With MACE-MPA-0 (machine-learned potential), we obtain for VSi2 in I4/mmm, #139 a volume of 12.7 Å³ per atom. As measured, VSi2 (P6422) has a volume of 12.82 Å³/atom (diffraction).
Calculations on C9H7N5 in P-1, #2 (external pressure of 3 GPa) with DFT-LDA yield a mean electron mass of 2.71 electron masses.
Calculations on RbBiH6 in Pmmm (at 2.5 GPa) with r2SCAN+D3(BJ)-ATM yield a density of states within about 0.2 eV of the Fermi level of 0.183 states/eV per atom.
Calculations on MgZrZn in P4/nmm, #129 (constrained to the MgZrAg lattice) with DFT (r2SCAN) yield a theoretical band gap of 0.00 eV.
With DFT (r2SCAN), we obtain for BaCdIn in C2/m a density of 6.209 g/cm³, a mean distance to the nearest neighbour of 3.166 Å, a lattice constant a of 12.04 Å, a lattice constant b of 5.230 Å, a lattice constant c of 8.566 Å and a β of the conventional cell of 133.7 °.
With DFT (PBEsol), we obtain for AgBi2Sb in Pmmm, #47 a density of 9.569 g/cm³, a mean distance to the nearest neighbour of 3.032 Å, a lattice constant c of 6.064 Å and a mean distance from the Bi site to its 6 nearest neighbours of 3.040 Å.
Calculations on HfZrTaS6 in P3m1, #156 (external pressure of 2 GPa) with DFT-LDA yield a density of states within about 0.2 eV of the Fermi level of 0.304 states/eV per atom.
Calculations on CrSBr in Pmmn (on the lattice of CrSCl) with r2SCAN+rVV10 yield a net moment of 1.00 μB per atom. In experiments on unstrained CrSBr (orthorhombic layered van der Waals, Pmmn), the saturation moment per atom is 0.9167 μB (single crystal, in a saturating field, magnetization).
With SevenNet-l3i5 (machine-learned potential), we obtain for Cu2Co7Ni in P3m1 (at 20 GPa) a volume of 10.1 Å³ per atom.
Calculations on HfTi2Se6 in P-31c, #163 with r2SCAN+D3(BJ) yield an energy of formation of -1.38 eV per atom.
With r2SCAN+rVV10+SOC, we obtain for C4H10F4SiS2 in P2_1/c, #14 (constrained to the C4H10F4GeS2 lattice) a theoretical band gap of 5.55 eV.
With r2SCAN+D3(BJ), we obtain for C5H5N3Te in P-1, #2 a volume of 12.1 Å³ per atom.
Calculations on InGaTeS5 in P1, #1 with hybrid DFT (HSE06) yield a mean electron mass of 0.85 electron masses.
Calculations on Fe7Ni in P2/m, #10 with EAM (force field) yield a volume of 11.7 Å³ per atom.
With r2SCAN-L, we obtain for TiCuB in R-3m, #166 a density of states within about 0.2 eV of the Fermi level of 0.557 states/eV per atom and an energy relative to the P-3m1 structure of 13.75 meV/atom.
Calculations on Na2HI in P4/mmm, #123 with hybrid DFT (HSE06) yield an onset of strong absorption (10 per μm) of 4.372 eV, a reflectance at 589 nm of 7.979 %, a refractive index at 589 nm of 1.787, an extinction coefficient at 589 nm of 0.000, a refractive index at 193 nm of 1.748 and an extinction coefficient at 193 nm of 0.601.